DFT results

According to GGA-PBEsol, AlB₂N₃ [P6₃mc, no. 186] (pressure: 4 GPa) has a V/N of 7.3 Å3/atom.
According to MACE-MPA-0 (machine-learned potential), LiIrBiAsO₆ [R3, no. 146] has a V/N of 12.7 Å3/atom.
At the GGA-PBEsol level, BaHCl [P4/nmm] shows a V/N of 22.2 Å3/atom. When it is measured, the volume is 23.32 Å³/atom (diffraction).
At the r2SCAN+SOC level, TiTaWRu₃ [P3m1, no. 156] shows a V/N of 15.0 Å3/atom.
According to optB86b-vdW, wurtzite cadmium selenide has a V/N of 29.0 Å3/atom. Experiment gives CdSe (P63mc) a volume of 28.05 Å³/atom (diffraction).
At the MACE-MPA-0 (machine-learned potential) level, Cd₆S₃Se₂Te [P3m1, no. 156] shows a V/N of 29.3 Å3/atom.
At the HSE level, Zn2CdHgS3Se [Amm2] shows a V/N of 23.5 Å3/atom.
At the r²SCAN level, Cu₃AsS₂Se₂ [C2, no. 5] shows a V/N of 19.7 Å3/atom.
At the HSE level, TiNiP [P63/mmc] shows a V/N of 12.9 Å3/atom.
According to r²SCAN, Na₂SrSnBr₆ [R3, no. 146] has a V/N of 33.2 Å3/atom.
According to GGA-PBEsol, Sr₂PdO₃ [Immm, no. 71] has a V/N of 14.7 Å3/atom. In the lab, it shows a volume of 15.05 Å³/atom (diffraction).
At the r2SCAN+rVV10 level, SrNiGeZn₂ [Cmcm, no. 63] shows a V/N of 18.5 Å3/atom.